Calculated properties

With HSE, we obtain for BaHfSi3O9 (P-6c2) a calculated bandgap energy of 6.48 eV. Calculations on Sc2TiO5 (Cmc2_1) with Boltzmann equation in the hybrid HSE06 yield an off-diagonal fraction κ_OD/κ_L at room temperature from phonon Boltzmann transport at the HSE06 level of 6.96 %, a κ_L,max/κ_L,min at room temperature (HSE06, BTE) of 1.24, a κ_L along the lowest-κ direction at room temperature (HSE06, BTE) of 8.00 W/m·K, a mode-averaged relative phonon linewidth ⟨Γ/ω⟩ (HSE06 + BTE, 300 K) of 2.23 % and a HSE06 lattice thermal conductivity κ_lat at room temperature, averaged over x, y and z of 9.2 W/m·K. Calculations on ScPaSe4 (R-3m) with r²SCANh yield a high-frequency dielectric constant ε_∞ of 11.66, a frequency of the lowest Γ-point optical mode of 64 cm⁻¹ and a highest Γ-point phonon frequency including LO–TO splitting of 243 cm⁻¹. Calculations on La3Se4 (I-43d) with r²SCAN yield a mean atomic volume of 26.9 Å^3/atom. Experiment gives it a volume of 26.45 Å³/atom (diffraction). With r²SCAN, we obtain for MgZn3S4 (P-43m) an electronic contribution to the dielectric constant from r2SCAN of 4.97. Calculations on Zn3BeSe4 (P-43m) (bands: r2scan, direction: fastest, kelvin: 300, field: 100, length: 50) with Monte Carlo on r²SCAN's valleys yield a maximum of the electron velocity–field curve of 1.80 10⁷ cm/s, an E-field to attain 90% of max. electron velocity of 33 kV/cm, an electric field at peak electron drift velocity of 43 kV/cm, an electron velocity roll-off from the peak field E_p to 2E_p of 33 %, an electron drift velocity at 100 kV/cm of 1.10 10⁷ cm/s and an average energy per electron in an electric field of 100 kV/cm of 0.762 eV. Calculations on LiTaO2 (P6_3/mmc) with QSGW yield a calculated bandgap energy of 3.17 eV. With r²SCAN, we obtain for Ti2Rh3 (I4/mmm) a mean atomic volume of 14.7 Å^3/atom. With r²SCAN with the coupling to phonons, we obtain for ZrNb5C4 (C2/m) a Sommerfeld coefficient γ (r2SCAN, SOC-corrected where applicable) of 13.53 mJ/(mol K²). Calculations on Lu4As2O9 (P1) with r²SCANh yield a high-frequency dielectric constant ε_∞ of 3.43, a frequency of the lowest Γ-point optical mode of 51 cm⁻¹ and a highest Γ-point phonon frequency including LO–TO splitting of 778 cm⁻¹. Calculations on LaNi4P3 (P4/mmm) with r²SCAN yield a smallest principal value of the phonon-limited resistivity tensor at room temperature of 33.74 μΩ-cm. With r²SCAN, we obtain for cubic vanadium(IV) carbide a v_F (rms) of 5.02 10⁵ m/s. With r²SCAN, we obtain for a (0001)-oriented Hf4C3O surface (R-3m) an electron work function of 4.29 eV. With r²SCAN+rVV10, we obtain for PrGaTe2 (Cmcm) a crystal density of 6.03 g/cm^3, a formation energy with respect to competing phases of 39 meV per atom and a density of states at the Fermi level of 0.10 per eV per atom. Calculations on Ruddlesden–Popper LiLaTiO4 with HSE yield a largest principal value of the lattice thermal conductivity tensor at room temperature (HSE06, phonon BTE) of 6.92 W/m·K. Calculations on LiMnVO4 (Cmcm) with r²SCAN+U yield a magnetic moment per atom of 0.00 μB/atom. With r²SCAN+U, with HSE06's ε∞, we obtain for calcite-type vanadium(III) borate (R-3c) a highest Γ-point phonon frequency including LO–TO splitting of 1381 cm⁻¹ and a largest principal refractive index of 2.04. With r²SCAN, we obtain for Fe6IrSi (P4/mmm) an enthalpy of formation of -0.14 eV per atom. Calculations on the (100) surface of Ca2FeCrO5 (Pnma) with r²SCAN+U yield a surface energy of 1.34 J/m2. With r²SCAN+rVV10, we obtain for a (103)-oriented Nb6MoRu surface (I4/mmm) a surface energy of 3.10 J/m2. With HSE, we obtain for Cu2Al2Se3S (C2) a calculated smallest direct band-gap energy E_g,dir of 2.46 eV, a crystal density of 4.43 g/cm^3 and a formation energy with respect to competing phases of 5 meV per atom. With r²SCAN, we obtain for Gd2PtAl6Si4 (R-3m) (remark: the magnetic order is undecided) a max. atomic moment of 7.06 μ_B, a μ_0M of 0.65 T, an absolute value of the spin polarization at E_F of 7 % and an energy advantage of parallel spin alignment over the best alternative arrangement of 1 meV per magnetic atom. Calculations on CaGd4O7 (P-1) with r²SCAN yield a crystal density of 7.23 g/cm^3, a formation energy with respect to competing phases of 38 meV per atom and a crystal binding energy relative to isolated atoms of 6.77 eV per atom. Calculations on KPtAg (Imma) with the bands' velocities (r²SCAN, with PBEsol's spin-orbit correction) yield a r2SCAN plasma energy including any spin-orbit correction of 2.44 eV.